Within DFT (LDA), InAlSc<sub>8</sub>N<sub>10</sub> (P2/m) is found to have an In–neighbour distance averaged over the 6 closest atoms of 2.246 Å and an Al–neighbour distance averaged over the 6 closest atoms of 2.131 Å. Within MACE-MPA-0+D3(BJ) (machine-learned potential), MoWS<sub>4</sub> (P-6m2) is found to have a bulk modulus B of 72 GPa. The C<sub>N</sub> defect in AlN (doped with 4.17% carbon) was studied in DFT (LDA), where its net spin magnetisation per cell equals 1 μ_B and its maximum atom-resolved spin moment equals 0.328 μ_B. The neutral Ge<sub>Si</sub> defect (site 1 of 2) in GeSi<sub>3</sub>O<sub>8</sub> (Cmmm) (24-atom cell, μ<sub>i</sub> = μ<sub>i</sub>(pure element)) was studied in SevenNet-0 (machine-learned potential), where its defect formation enthalpy ΔH<sub>f</sub> equals 3.23 eV. Within PBE+D3(BJ), an ultrathin sheet of SbScSeTe<sub>2</sub> (R3m) (1-layer slab) (remark: doubtful) is found to have an ionization potential of 4.26 eV. Within hybrid DFT (HSE06), a (11-20)-oriented surface of BiNaS<sub>2</sub> (R-3m) (4.0 Å slab) is found to have an ionization potential of 5.38 eV. CsCl-type CuY was studied in PET-OMAD-S (machine-learned potential), where its bulk modulus B equals 72 GPa. In the lab, it shows a bulk modulus of 70.1 GPa (single crystal, from measured single-crystal elastic constants). Within rVV10, an ultrathin sheet of MoWSTe<sub>3</sub> (C2/m) (1-layer slab) is found to have an E<sub>form</sub> of -0.15 eV/atom. A (110) film of AlAs (about 10 Å thick) was studied in rSCAN, where its theoretical minimum direct band gap equals 1.587 eV. TiZrPbSrO<sub>6</sub> (I-4) was studied in MACE-MPA-0 (machine-learned potential), where its volume equals 13.5 Å3/atom. A (11-20)-oriented surface of CdPbSeTe (R3m) (4.4 Å slab) was studied in HSE06@PBE, where its theoretical energy band gap equals 2.69 eV. Within PET-OMAD-S (machine-learned potential), a (010)-oriented surface of GeC<sub>5</sub>Si<sub>2</sub> (Cm) (4.5 Å slab) is found to have a γ<sub>surf</sub> of 2.34 J m-2. A (110)-oriented surface of chalcopyrite InCuSe<sub>2</sub> (6.1 Å slab) was studied in DFT-PBEsol, where its nearest-neighbor distance averaged over all atoms equals 2.402 Å, its separation of the film's two opposite outermost atomic planes equals 4.489 Å and its shortest interatomic distance d<sub>min</sub> equals 2.324 Å. Within DFT-PBEsol, the neutral V<sub>Nb</sub> defect in Co<sub>4</sub>NbTa (F-43m) (24 atoms per supercell) (remark: doubtful) is found to have a net spin magnetisation per cell of 4.771 μ_B and a maximum atom-resolved spin moment of 0.395 μ_B. Within DFT-PBEsol, LiBC<sub>5</sub> (Amm2) (remark: doubtful: it includes the strain energy of another functional's geometry) is found to have an E<sub>form</sub> of -0.07 eV/atom. Within DFT (LDA), a (100)-oriented surface of Si<sub>2</sub>CGe (Pmn2<sub>1</sub>) (8.5 Å slab) is found to have an electron affinity χ of 4.53 eV.